| Formula | Symmetry | Case | Method | Remark | Result | measured |
|---|---|---|---|---|---|---|
| B2S3 | Imm2 | - | r²SCAN | - | V/N 14 Å3/atom | B2S3 (P21/c): volume 20.04 Å³/atom (diffraction) |
| hexagonal WMoSe2S2 | P-6m2 | - | DD-RSH-CAM with spin-orbit coupling | - | calculated bandgap difference (lowest direct − fundamental, DD-RSH-CAM) 0.00 eV | - |
| Th3P4-type Ti3N4 | I-43d | carriers: electrons | PBEsol, with the gap widened to HSE06's | - | electronic part of the relative permittivity after widening the bandgap to that of HSE06 16.0; total (electronic + ionic) dielectric constant with the gap shifted to that of HSE06 63.7 | - |
| hexagonal Sc2Zr3Pt3 | P63/mcm | - | r²SCAN | - | magnetic moment 0.0 μB/atom | - |
| zircon-type TaBO4 | - | temperature: 300, grain: 1000 | PBEsol | - | κ_lat,c (300 K, BTE, PBEsol) 52.25 W m⁻¹ K⁻¹ | - |
| hexagonal Co3Ge2As | P-62m | - | r²SCAN | the magnetic order is undecided | magnetic moment 0.0 μB/atom | - |
| tetragonal ordered In0.2Al0.8As | I-4m2 | temperature: 300 | r²SCAN+rVV10 | - | lattice thermal conductivity along the most conductive direction at room temperature (BTE, r2SCAN) 32.25 W m⁻¹ K⁻¹; average lattice thermal conductivity κL at room temperature without isotope scattering (Boltzmann transport equation, r2SCAN) 26.26 W m⁻¹ K⁻¹; τ_4ph⁻¹/τ_tot⁻¹ for heat-carrying modes (r2SCAN-BTE, T = 300 K) 13.4 %; Λ50 at room temperature (phonon BTE, r2SCAN) 147.4 nm; r2SCAN phonon thermal conductivity in the a direction at room temperature from Boltzmann transport theory 32.25 W m⁻¹ K⁻¹; κL along b at room temperature (r2SCAN, phonon BTE) 32.25 W m⁻¹ K⁻¹ | - |
| monoclinic BiO2 | C2/c | - | phonons at Γ and the response to a field (r²SCAN) | - | relative permittivity εr (static, AMSET input) 26.2; effective polar-mode energy Epo 48 meV | - |
| trigonal AlHf4N5 | P3m1 | - | r²SCAN | - | B0 252 GPa | - |
| triclinic Pt4Ge3Sb2Te3 (010) | P-1 | - | r²SCAN+rVV10 | - | work function φ 5.0 eV | - |
| monoclinic V2O5 | P21/c | - | r²SCAN+U | - | shear modulus of elasticity 25 GPa; E-modulus 59 GPa | - |
| cubic Ir6Zn2B | Fm-3m | - | r²SCAN | - | density ρ 17.53 g cm⁻³; ΔE vs. competing phases 116 meV/atom; cohesion energy 5.82 eV per atom; DOS at EF 0.69 per eV per atom | - |
| tetragonal La3Ge6N11 (101) | P4bm | - | r²SCAN | perhaps lowered by a distortion | surface formation energy 1.7 J m⁻² | - |
| monoclinic Sc2Si2O7 | P21/c | - | HSE06 | - | calculated energy band gap 6.6 eV | - |
| tetragonal ordered Rb0.75Li0.25Br | P4/nmm | - | BSE on r²SCAN | - | X-ray linear dichroism (XLD) at the lithium K edge 11.30 Mb; BSE core-exciton binding energy of the first Li K-edge peak 0.4 eV | - |
| hexagonal Sc2(SeO3)3 | P63/m | - | r²SCAN | - | B0 20 GPa | - |